With HSE, we obtain for inverse spinel magnesium indate (space group P4₁22) a calculated least direct gap of 3.08 eV and a calculated band gap with spin-orbit coupling of 3.06 eV.
With r²SCAN, we obtain for a (101̄0) slab of Ti₂GaC MAX phase (space group P6₃/mmc) (remark: on (10−10), O next to Ti, H to Ga and Ti) a barrier to splitting adsorbed H2O in r2SCAN of 0.35 eV, a transition-state energy for splitting H2O in r2SCAN of -0.544 eV and an energy of H2O's fragments side by side in r2SCAN of -2.32 eV.
Calculations on a (0001) slab of Gd₆WO₁₂ (space group R3̄) with r2SCAN+rVV10 yield a semilocal electron affinity of 2.82 eV and a semilocal ionisation energy of 6.03 eV.
Calculations on a (021) slab of Ho₂Rh₃Si₅ (space group Ibam) with r²SCAN yield a surface energy of 1.66 J/m².
Calculations on MoPt₃Si₄ (space group Pnma) with a learned potential, at 300 K with vibrations, on a structure that the potential relaxed and DFT didn't yield a volume at 300 K with vibrations by a learned potential of 14.64 Å³ per atom. As measured, it has a volume of 14.63 Å³/atom (297 K, diffraction).
Calculations on SmGeO (space group R-3m) with vdW-DF3-opt2 (remark: 4f moments left out) yield a net magnetic moment of 0.00 μB per atom.
Calculations on a (101) slab of Mg₈Pd₄₀Sb₇P (space group I4/mmm) with r²SCAN yield a surface energy of 1.24 J/m².
With HSE, we obtain for NdHBr₂ (space group P6₃/mmc) (remark: 4f levels left out) a calculated least direct gap of 4.63 eV.
With r²SCAN, we obtain for MgZn₂S₃ (space group Fdd2) a bulk modulus of 72 GPa.
Calculations on Sc₃InS₆ (space group R3) with r2SCAN+rVV10 yield a formation energy of -1.82 eV per atom.
With r²SCAN, we obtain for Ca₂Mn₃O₈ (space group C2/m) a mean surface energy of the equilibrium shape of 1.13 J/m², a share of the equilibrium shape on its main form of face of 39 %, a flatness of the equilibrium shape of 1.168, an elongation of the equilibrium shape of 1.19, a sphericity of the equilibrium shape of 0.92 and a formation energy of a 5 nm particle of -2.417 eV per atom.
With r²SCAN, we obtain for a (010) slab of K₃BP₂ (space group C2/c) a surface energy of 0.26 J/m².
Calculations on La₅Ga₂Sb₂ (space group Cmce) with r²SCAN yield a net magnetic moment of 0.11 μB per atom.
Calculations on RuSi₁₅B₈P₈ (space group C2) with r²SCAN yield a density of 2.93 g/cm³, an energy above competing phases of 126 meV/atom and a cohesive energy of 4.94 eV/atom.
With r2SCAN+rVV10, we obtain for PtAgBi₂ (space group P3̄m1) a shear modulus of 24 GPa and a Young's modulus of 65 GPa.
With r²SCAN, we obtain for LaY₁₅Au₁₆ (space group Fm3̄m) a volume of 23.3 Å³ per atom.